Simulation summary

r²SCAN gives PtBe2Cs2Se4 [C2/m, monoclinic] a volume of 25.8 Å³/atom.
GGA-PBE predicts that Zn2TaN3 [Cmc21] has a formation energy of -0.49 eV/atom.
r²SCAN+U predicts that MnCoCa3O6 [C2/c, monoclinic] has a calculated band gap of 2.58 eV. In experiments on MnCoCa3O6 (R-3c), the band gap is 1.73 eV (film, UV-visible absorption).
r²SCAN gives V4GaC3 [P63/mmc] a shear modulus of 174 GPa and a Young's modulus of 419 GPa.